First-principles data

crystal & symmetry & system & theory & volume [Å³/atom] & experiment \\
\hline
YScAlN3 & P3m1 & -3% biaxial strain in the (0001) plane & SevenNet-l3i5 (machine-learned potential) & 11.1 & - \\
CdPbSe₂ & P-4m2 & - & PET-MAD-S 1.6 (machine-learned potential) & 34.1 & - \\
zinc-blende ZnSe & F-43m & at 1.5 GPa & PET-OMat-S (machine-learned potential) & 23.0 & ZnSe (F-43m) at ambient pressure: volume 22.76 Å³/atom (diffraction) \\
MoTiN2 & R3m & - & DFT (PBE) & 12.2 & - \\
rock-salt ScSb & Fm-3m & - & r2SCAN meta-GGA & 25.4 & volume 25.14 Å³/atom (diffraction) \\
LiF & - & +1% axial strain in the [001] direction & DFT (PBE) & 8.5 & unstrained LiF (Fm-3m): volume 8.17 Å³/atom (diffraction) \\
Al₃PAs₂ & P3m1 & - & DFT (PBEsol) & 22.1 & - \\
RbKCl₂ & P4/mmm & - & MS2 & 34.0 & - \\
hexagonal LiO & - & under biaxial strain of +3% in the (11-20) plane & PET-OMat-S (machine-learned potential) & 8.7 & unstrained LiO (P63/mmc): volume 8.47 Å³/atom (diffraction) \\
LaRu₂P₂ & I4/mmm & - & r2SCAN meta-GGA & 17.8 & - \\
AlAs & - & - & GFN1-xTB (tight binding) & 21.7 & volume 22.67 Å³/atom (diffraction) \\
Cs₂TiCl₆ & Fm-3m & under biaxial strain of -0.8% in the (001) plane & PET-OMAD-S (machine-learned potential) & 29.1 & unstrained Cs2TiCl6 (Fm-3m): volume 29.64 Å³/atom (diffraction) \\